Computed values

With r2SCAN, we obtain for alpha-quartz germanium oxide a calculated VBM–CBM gap of 4.14 eV. Measurements on it find a band gap of 6.6 eV (hexagonal, quartz type).
With B3LYP, we obtain for orthorhombic lead bismuth sulfide Pb₃Bi₂S₆ in Cmcm (remark: it relaxed far from the starting structure) a calculated VBM–CBM gap of 1.73 eV.
With HSE06 with spin-orbit coupling, we obtain for hexagonal Hg₃AsS₄Cl in P6₃mc (with r2SCAN cell and atomic positions) a calculated VBM–CBM gap of 2.34 eV. Experimentally, it has a band gap of 2.41 eV (optical absorption).
Calculations on CsCl-type caesium bromide in Pm3̄m with revTPSS yield a calculated VBM–CBM gap of 4.78 eV. Measurements on it find a band gap of 7.3 eV.
Calculations on tetragonal lanthanum oxytelluride in I4/mmm (with r2SCAN cell and atomic positions) with QSGW yield a calculated VBM–CBM gap of 3.56 eV.
With LC-ωPBE, we obtain for orthoferrite samarium ferrite (DFT+U geometry obtained with the r2SCAN functional) (remark: 4f levels left out) a calculated VBM–CBM gap of 8.88 eV. Measurements on it find an optical gap of 2.06 eV.
With OFR2, we obtain for stannite-type CCoTS a calculated VBM–CBM gap of 0.37 eV.
Calculations on orthorhombic NaBaP₃O₉ in P2₁2₁2₁ (with r2SCAN cell and atomic positions) with LC-ωPBE yield a calculated VBM–CBM gap of 13.24 eV.